Compound	Space group	Functional	Remark	Magnetic moment [μ_B/atom]	experimental value
Er₂Ir₃PtSi₄	P4̄m2	DFT-PBE	4f moments left out	0.00	-
Y-123 (Y-123)	-	DFT-r2SCAN	-	0.00	-
SrZn₂As₂	I4/mmm	HSEsol	-	0.00	-
V6GeSb	Pm-3	DFT-r2SCAN	-	0.00	-
lithium cobalt silicate	Pc	r²SCAN+U	-	0.00	-
cesium triborate	Fdd2	DFT-PBE	-	0.00	-
LiEuF₃	Pm3̄m	r²SCAN+rVV10	-	1.40	-
NaMo₃Se₃	P6₃/m	DFT-r2SCAN	-	0.00	-
cesium magnesium hexacyanoferrate(II)	Fm3̄m	r²SCAN+rVV10	-	0.00	-
Fe3AlO6	Pna21	DFT-HSE06	-	0.00	-
Lu₄Cu₆S₉	P1̄	DFT-r2SCAN	-	0.00	-
CaEuNH	R3̄m	DFT-r2SCAN	the magnetic order is undecided	1.75	-
PbBi4Te7	P-3m1	r²SCAN+rVV10	-	0.00	-
Mn₂CrHf₂N₅	P1	r²SCAN+rVV10	-	0.00	-
Li₃Ni₄MnO₈	C2/m	DFT-r2SCAN	the magnetic order is undecided	0.00	-
delta-dinickel silicide	-	DFT-PBE	-	0.00	-
LaBe₂H₇	R3̄m	DFT-r2SCAN	-	0.00	-
nickel selenate	Cmcm	r²SCAN+rVV10	-	0.00	-
VWCl₆	P3̄1m	r²SCAN+U+rVV10	-	0.00	-
La2Ni7	R-3m	DFT-r2SCAN	-	0.15	La2Ni7 (P63/mmc): saturation moment per atom 0.08556 μB (in a saturating field, 4.2 K, magnetisation extrapolated from high field)
MgTi₂H₆	P3̄m1	DFT-PBE	-	0.00	-
zincblende aluminium phosphide	F4̄3m	r²SCAN+rVV10	-	0.00	-
LaMnSiSb	I4/mmm	DFT-r2SCAN	-	0.00	-
CoVMoO₆	P4₂nm	r²SCAN+rVV10	-	0.22	-
Fe₇Co₇Si₂	P4̄3m	DFT-r2SCAN	-	1.87	-
CsMnCrSe₂	P4₂/mmc	DFT-r2SCAN	-	0.00	-
TcCl2F2	P-421m	DFT-r2SCAN	-	0.00	-
ZnBe₂N₂	R3m	DFT-HSE06	-	0.00	-
V₄HO₅	C2	r²SCAN+U	-	0.00	-
high-temperature hexagonal cesium trichlorocuprate(II)	P6₃/mmc	DFT-PBE	-	0.20	-
(SeCl₃)(ClO₄)	P3̄	r²SCAN+D4	-	0.00	-
Pt₂SeCl₂	Imm2	r²SCAN+rVV10	-	0.00	-